crystal, space group, measured, theory, remark, computed band gap [eV]
CdZnGe2As4, "I-4, tetragonal", -, hybrid DFT (HSE06), -, 0.79
LaAgO2, "R-3m, rhombohedral", -, hybrid DFT (HSE06), -, 4.21
tellurantimony (Sb2Te3), -, band gap = 0.28 eV, hybrid DFT (HSE06), without spin-orbit coupling, 0.43
Sr3LaNb3O12, "R3, rhombohedral", -, r²SCAN+rVV10, -, 3.72
Ni2AlSi3, "P-4m2, tetragonal", -, DFT (r2SCAN), -, 0.00
K3MoO4, "Pmn21, orthorhombic", -, r²SCANh, -, 1.50
Mg4Te3Se, Pmn21, -, hybrid DFT (HSE06), -, 3.33
AgGaGe2Se6, "Cc, monoclinic", "AgGaGe2Se6 (Fdd2): optical gap = 2.16 eV (single crystal, 300 K, at fixed absorption level 300 cm-1, optical transmission)", hybrid DFT (HSE06), -, 2.21
Ba2BiNbO6, R-3, "Ba2BiNbO6 (double perovskite, R-3): band gap = 2.8 eV (film, 300 K, UV-vis-NIR absorption)", DD-r²SCANH with spin-orbit coupling, -, 3.21
ordered Ga0.5Al0.5Te, "P-6m2, hexagonal", -, DD-r²SCANH with spin-orbit coupling, -, 1.62
AgZn2GaO4, "I-42m, tetragonal", -, DFT (r2SCAN), -, 0.48
LiSr2ReO6, I4/m, -, G0W0 with spin-orbit coupling, -, 3.77
delafossite LaCuO2, R-3m, -, hybrid DFT (HSE06), -, 3.88
CrAsO4, "Pnma, orthorhombic", -, hybrid DFT (HSE06), -, 4.26
Bi3InS6, "P21/m, monoclinic", -, hybrid DFT (HSE06), -, 1.84
HgGaSbTe, "R3m, rhombohedral", -, r²SCAN+rVV10, without spin-orbit coupling, 0.00
CuSbS, "Pnma, orthorhombic", -, hybrid DFT (HSE06), -, 0.71
RbNaTa2O6, P4/mmm, -, G0W0 with spin-orbit coupling, -, 3.79
Sr4SnO6, "R-3c, rhombohedral", -, DFT (r2SCAN), -, 3.74
YPd2In, "P63/mmc, hexagonal", -, DFT (r2SCAN), -, 0.00
Y2O2Te, "I4/mmm, tetragonal", -, hybrid DFT (HSE06), -, 1.65
Al2(CN2)3, "R-3c, rhombohedral", -, r²SCAN+rVV10, -, 3.39
orthorhombic Cu2ZnSiSe4, -, "band gap = 2.35 eV (roughly, a direct gap, at room temperature, by electrolyte electroreflectance, on a single crystal)", hybrid DFT (HSE06), -, 1.68
Bi2Te, "P-3m1, trigonal", -, rev-vdW-DF2, -, 0.00